DFT results

With GGA-PBE, we obtain for LaZn2Si2 (space group Imm2) (on the lattice of SrZn2Si2) a mean nearest-neighbour distance of 2.666 Å and a mean distance between the lanthanum site and the 16 closest atoms of 3.351 Å. With PET-MAD-S 1.6 (machine-learned potential), we obtain for SiSn (space group No. 164) (remark: without LO-TO splitting) a highest optical phonon frequency at Γ of 409 1/cm. Calculations on SnSiO4 (space group No. 65) ((001) biaxial strain, ε = +1.5%) with SevenNet-0+D3(BJ) (machine-learned potential) yield a cell volume per atom of 10 Å^3/atom. Calculations on gallium aluminum indium nitride (Ga3AlIn2N6) (space group No. 157) (+3% axial strain along [1-100] at fixed cross-section) with r2SCAN meta-GGA yield a hole effective mass (harmonic mean over directions) of 0.405 m_0, a strain energy per atom of 10.23 meV atom⁻¹ and a uniaxial normal stress (compression negative) of 8.538 GPa. With GGA-PBEsol, we obtain for a 2D sheet of Ge2P2Te a WF of 5.0 eV. Calculations on cubic BaTiO3 with GGA-PBEsol yield a cell volume per atom of 13 Å^3/atom. Experimentally, BaTiO3 (Pm-3m) has a volume of 12.86 Å³/atom (diffraction). With GGA-PBEsol, we obtain for cubic perovskite CaNbO3 (space group Pm-3m) a cell volume per atom of 13 Å^3/atom. Calculations on ZnSnAsSb (space group No. 160) with r²SCAN+SOC (remark: doubtful) yield an electronic density of states near the Fermi level (within about 0.2 eV) of 0.025 states/eV per atom. With GGA-PBEsol, we obtain for Al4As3P (space group No. 215) a computed band-gap energy of 1.2 eV. With DFT-LDA, we obtain for lithium copper oxide (Li2CuO2) (space group No. 15) (uniaxial strain ε = -1.5% along [100]) (remark: doubtful) an electronic density of states near the Fermi level (within about 0.2 eV) of 0.572 states/eV per atom and a uniaxial normal stress (compression negative) of -1.844 GPa. Calculations on FeIr3Sn4 (space group R3) (+0.8% biaxial strain in the (0001) plane) with GGA-PBEsol (remark: not the ground state) yield a cell volume per atom of 17 Å^3/atom. With GGA-PBEsol, we obtain for copper aluminum gallium selenide (CuAlGaSe4) (space group No. 82) an electronic density of states near the Fermi level (within about 0.2 eV) of 0.681 states/eV per atom. Calculations on NiAs-type PtBi with revTPSS yield a ΔHf of -0.2 eV per atom. Calculations on a sheet of HfZrSn2Te8 (+0.75% biaxial strain in its plane) with GGA-PBEsol yield a WF of 5.0 eV. Calculations on barium hafnium zirconium oxide (Ba3HfZr2O9) (space group No. 123) with SCAN (remark: doubtful: it includes the strain energy of another functional's geometry) yield a ΔHf of -3.7 eV per atom. With PBE+U, we obtain for Ag4FeCo3O8 (space group R-3m) a net spin moment of 0.3 μB per atom.